SrLaPd$_{4}$As$_{4}$ (space group C2/m) | r2SCAN+rVV10 | density of states within about 0.2 eV of the Fermi level 0.361 states/eV per atom
Mg2Cu (space group P6222) | DFT-PBEsol | energy of formation -0.1 eV/atom; vs experiment: Mg2Cu (Fddd): formation enthalpy = -28.8 kJ/mol (298 K)
KLiHI (space group P4mm), biaxially strained by -1.5% in the (100) plane | GW (G₀W₀@PBE) | calculated band gap 5.7 eV
GaAl$_{2}$As$_{3}$ (space group P3m1) | DFT (LDA) | volume 22 Å³/atom
RuCu (space group P-6m2) | DFT (LDA) | density of states within about 0.2 eV of the Fermi level 1.177 states/eV per atom | mean Fermi velocity 3.856 10⁵ m/s
MgCd$_{2}$Sn$_{3}$O$_{6}$ (space group P3m1) | DFT (r2SCAN) (remark: doubtful: so small a gap may close between the k-points) | calculated band gap 0.0 eV
wurtzite ZnS (space group P63mc) | DFT-PBE | volume 20 Å³/atom; vs experiment: volume = 19.81 Å³/atom (diffraction)
K$_{2}$TaNbO$_{6}$ (space group C2) | DFT-PBE | calculated smallest direct gap 3.673 eV
Mn2SeTe (space group P-6m2), +1.6% biaxial strain in the (0001) plane | DFT-PBE (remark: doubtful) | density of states within about 0.2 eV of the Fermi level 0.069 states/eV per atom
Ge2SiN4 (space group Imma) | HSE06@PBE | calculated smallest direct gap 3.484 eV
TaVO$_{5}$ (space group I4mm) | LDA+U | calculated smallest direct gap 0.187 eV
BiP (space group R3m) | PET-OMat-S (machine-learned potential) | volume 26 Å³/atom
KCdVF7 (space group Cmcm) | PBE+U | largest spin moment on one atom 1.010 μB
vacancy-ordered double perovskite Cs₂PdI₆, on the lattice of Rb2PdI6 | DFT-PBE | calculated band gap 0.0 eV
ordered Ta$_{0.5}$Nb$_{0.5}$P (space group Imm2) | DFT-PBE (remark: doubtful: it includes the strain energy of another functional's geometry) | energy of formation -1.0 eV/atom
ScVPSb (space group P63mc), at 5 GPa | PW91 (remark: doubtful) | density of states within about 0.2 eV of the Fermi level 0.306 states/eV per atom